{"compound": "hexagonal Mg-Pb compound MgPb3", "space_group": "No. 187", "method": "GGA-PBE", "density of states within about 0.2 eV of the Fermi energy [states/eV per atom]": 0.491, "mean Fermi velocity ⟨v_F⟩ [10⁵ m/s]": 10.69, "shear modulus (VRH average) [GPa]": 7.98, "isotropic Young's modulus in the Voigt–Reuss–Hill (VRH) scheme [GPa]": 22.36, "elastic stiffness coefficient c11 [GPa]": 53.89, "elastic stiffness coefficient c12 [GPa]": 32.07}
{"compound": "trigonal TiS2 (titanium disulfide)", "space_group": "No. 164", "system": "+3% biaxial strain in the (0001) plane", "method": "GFN1-xTB (tight binding)", "remark": "doubtful: it relaxed to a cell whose proportions differ from the given one's by over 8%", "density of states within about 0.2 eV of the Fermi energy [states/eV per atom]": 0.463, "mean Fermi velocity ⟨v_F⟩ [10⁵ m/s]": 0.968, "E(ε) − E(0) [meV per atom]": 12.32, "avg. in-plane stress (+ = tension) [GPa]": 3.377}
{"compound": "cubic NdFeO3 (neodymium orthoferrite)", "space_group": "No. 221", "method": "GGA-PBE", "remark": "not the ground state", "density of states within about 0.2 eV of the Fermi energy [states/eV per atom]": 1.607, "degree of spin polarisation around E_F [%]": 57.83, "maximum local spin moment [μ_B]": 3.147, "experiment": "NdFeO3 (orthorhombic perovskite, Pnma): ordered moment = 4.57 μB (powder, for Fe, neutron diffraction)"}
{"compound": "AlB2-type tungsten diboride", "method": "BLYP", "density of states within about 0.2 eV of the Fermi energy [states/eV per atom]": 0.549, "mean Fermi velocity ⟨v_F⟩ [10⁵ m/s]": 6.256, "shear modulus (VRH average) [GPa]": 130.5, "isotropic Young's modulus in the Voigt–Reuss–Hill (VRH) scheme [GPa]": 339.9, "elastic stiffness coefficient c11 [GPa]": 577.4, "elastic stiffness coefficient c12 [GPa]": 149.4}
{"compound": "Sr2HfFeO6", "space_group": "Fm-3m", "system": "+0.8% biaxial strain in the (001) plane", "method": "r²SCAN", "remark": "doubtful", "density of states within about 0.2 eV of the Fermi energy [states/eV per atom]": 0.431, "degree of spin polarisation around E_F [%]": -36.64, "maximum local spin moment [μ_B]": 2.421, "E(ε) − E(0) [meV per atom]": 9.159}
{"compound": "Na6ZnSn2", "space_group": "C2/m", "method": "optB88-vdW", "density of states within about 0.2 eV of the Fermi energy [states/eV per atom]": 0.096}
{"compound": "rhombohedral Co-Pd compound CoPd", "space_group": "No. 166", "system": "-1.5% uniaxial strain along [0001], other dimensions held", "method": "RPBE", "density of states within about 0.2 eV of the Fermi energy [states/eV per atom]": 1.067, "mean Fermi velocity ⟨v_F⟩ [10⁵ m/s]": 3.574, "degree of spin polarisation around E_F [%]": -75.30, "maximum local spin moment [μ_B]": 1.892, "experiment": "unstrained CoPd (alloy, Fm-3m): ordered moment = 2 μB (for Co, neutron diffuse scattering)"}
{"compound": "tetragonal WP2 (tungsten diphosphide)", "space_group": "No. 139", "method": "DFT-LDA", "density of states within about 0.2 eV of the Fermi energy [states/eV per atom]": 0.538, "mean Fermi velocity ⟨v_F⟩ [10⁵ m/s]": 6.943}
{"compound": "CoNi2Fe2", "space_group": "I4/mmm", "method": "revPBE", "density of states within about 0.2 eV of the Fermi energy [states/eV per atom]": 0.653, "degree of spin polarisation around E_F [%]": -53.13, "maximum local spin moment [μ_B]": 2.856}
{"compound": "trigonal In-Al-Bi compound InAlBi2", "space_group": "No. 156", "method": "rSCAN", "remark": "doubtful", "density of states within about 0.2 eV of the Fermi energy [states/eV per atom]": 0.020}
{"compound": "tetragonal ZrHfC2 (zirconium hafnium carbide)", "space_group": "No. 123", "method": "GGA-PBE", "density of states within about 0.2 eV of the Fermi energy [states/eV per atom]": 0.142, "shear modulus (VRH average) [GPa]": 171.5, "isotropic Young's modulus in the Voigt–Reuss–Hill (VRH) scheme [GPa]": 412.5, "elastic stiffness coefficient c11 [GPa]": 455.1, "elastic stiffness coefficient c12 [GPa]": 134.0, "elastic stiffness coefficient c13 [GPa]": 104.4}
{"compound": "hexagonal V-Re-Ir compound VReIr6", "space_group": "No. 187", "system": "-0.75% biaxial strain in the (10-10) plane", "method": "GGA-PBE", "density of states within about 0.2 eV of the Fermi energy [states/eV per atom]": 0.665, "E(ε) − E(0) [meV per atom]": 3.657, "avg. in-plane stress (+ = tension) [GPa]": -5.508}
{"compound": "tetragonal Ti-Co-Ni compound Ti4Co5Ni", "space_group": "No. 123", "method": "GGA-PBEsol", "remark": "doubtful", "density of states within about 0.2 eV of the Fermi energy [states/eV per atom]": 1.143, "maximum local spin moment [μ_B]": 0.957}
{"compound": "rhombohedral TaMoCSi", "space_group": "No. 160", "system": "+0.8% biaxial strain in the (0001) plane", "method": "MS2", "density of states within about 0.2 eV of the Fermi energy [states/eV per atom]": 0.780, "mean Fermi velocity ⟨v_F⟩ [10⁵ m/s]": 3.758}
{"compound": "hexagonal Ir-Rh-Cu compound IrRhCu6", "space_group": "No. 187", "method": "GGA-PBEsol", "density of states within about 0.2 eV of the Fermi energy [states/eV per atom]": 0.899}
{"compound": "rhombohedral WHfCAl", "space_group": "No. 160", "system": "on the lattice of WTiCAl", "method": "GGA-PBE", "density of states within about 0.2 eV of the Fermi energy [states/eV per atom]": 0.475, "mean Fermi velocity ⟨v_F⟩ [10⁵ m/s]": 3.897}
{"compound": "Mn2Co4GaPb", "space_group": "R-3m", "method": "r²SCAN", "density of states within about 0.2 eV of the Fermi energy [states/eV per atom]": 0.557, "degree of spin polarisation around E_F [%]": 5.58, "maximum local spin moment [μ_B]": 3.152}
{"compound": "AlSb", "system": "sheet, +1.5% uniaxial strain in its plane, at right angles to a shortest lattice vector", "method": "LDA (VWN)", "density of states within about 0.2 eV of the Fermi energy [states/eV per atom]": 0.484}
{"compound": "monoclinic FeCrSiGe", "space_group": "No. 4", "method": "DFT-LDA", "density of states within about 0.2 eV of the Fermi energy [states/eV per atom]": 0.830, "degree of spin polarisation around E_F [%]": -24.65, "maximum local spin moment [μ_B]": 0.861}
{"compound": "CaHfNi2C2", "space_group": "P-4m2", "system": "-3% biaxial strain in the (001) plane, other dimensions held", "method": "r²SCAN", "density of states within about 0.2 eV of the Fermi energy [states/eV per atom]": 0.353}
{"compound": "rock-salt TiN", "space_group": "Fm-3m", "method": "revPBE", "density of states within about 0.2 eV of the Fermi energy [states/eV per atom]": 0.436, "mean Fermi velocity ⟨v_F⟩ [10⁵ m/s]": 6.898}
{"compound": "monoclinic Ti-Al compound TiAl5", "space_group": "No. 12", "method": "LDA (VWN)", "density of states within about 0.2 eV of the Fermi energy [states/eV per atom]": 0.532}
{"compound": "tetragonal Nd2MnO4 (neodymium manganese oxide)", "space_group": "No. 139", "method": "r²SCAN", "remark": "doubtful", "density of states within about 0.2 eV of the Fermi energy [states/eV per atom]": 1.491, "degree of spin polarisation around E_F [%]": 72.01}
{"compound": "rhombohedral TiNbCN", "space_group": "No. 160", "system": "+3.38% shear strain between [1-100] and [0001]", "method": "RPBE", "density of states within about 0.2 eV of the Fermi energy [states/eV per atom]": 0.355}
{"compound": "delta-niobium nitride", "method": "r²SCAN", "density of states within about 0.2 eV of the Fermi energy [states/eV per atom]": 0.502}
{"compound": "rock-salt YSe", "space_group": "Fm-3m", "system": "at 2 GPa", "method": "GGA-PBEsol", "density of states within about 0.2 eV of the Fermi energy [states/eV per atom]": 0.480, "mean Fermi velocity ⟨v_F⟩ [10⁵ m/s]": 8.704, "temperature of fusion (T_fus) [K]": 2534, "experiment": "YSe (Fm-3m) at ambient pressure: melting point = 2390 K (polycrystal, visual polythermal analysis)"}
{"compound": "SrZn5", "space_group": "P6/mmm", "method": "PW91", "density of states within about 0.2 eV of the Fermi energy [states/eV per atom]": 0.376}
{"compound": "monoclinic HfZr2TiSi4 (hafnium zirconium titanium silicide)", "space_group": "No. 6", "method": "vdW-DF2", "density of states within about 0.2 eV of the Fermi energy [states/eV per atom]": 0.301}
{"compound": "ScCo2Si2", "space_group": "I4/mmm", "method": "GGA-PBEsol", "density of states within about 0.2 eV of the Fermi energy [states/eV per atom]": 0.509, "directionally averaged bare plasma frequency [eV]": 3.968, "intraband plasma energy for polarisation parallel to the basal plane [eV]": 3.396, "c-axis Drude plasma frequency [eV]": 4.916, "directionally averaged resistivity–mean free path product [10⁻¹⁶ Ω m²]": 13.69, "ρλ perpendicular to the c-axis [10⁻¹⁶ Ω m²]": 16.63}
{"compound": "orthorhombic Fe-Co-Mn-Ni compound FeCoMnNi", "space_group": "No. 47", "system": "+1% uniaxial strain along [100]", "method": "GGA-PBE", "density of states within about 0.2 eV of the Fermi energy [states/eV per atom]": 1.343, "mean Fermi velocity ⟨v_F⟩ [10⁵ m/s]": 2.595, "degree of spin polarisation around E_F [%]": 37.64, "maximum local spin moment [μ_B]": 1.676}
{"compound": "cubic Tl-Bi compound TlBi", "space_group": "No. 221", "system": "at 1 GPa", "method": "GGA-PBEsol", "density of states within about 0.2 eV of the Fermi energy [states/eV per atom]": 0.547, "mean Fermi velocity ⟨v_F⟩ [10⁵ m/s]": 11.70}
{"compound": "trigonal HfCrCN", "space_group": "No. 156", "system": "on the lattice of HfMoCN", "method": "revPBE", "remark": "doubtful", "density of states within about 0.2 eV of the Fermi energy [states/eV per atom]": 0.493, "mean Fermi velocity ⟨v_F⟩ [10⁵ m/s]": 2.785}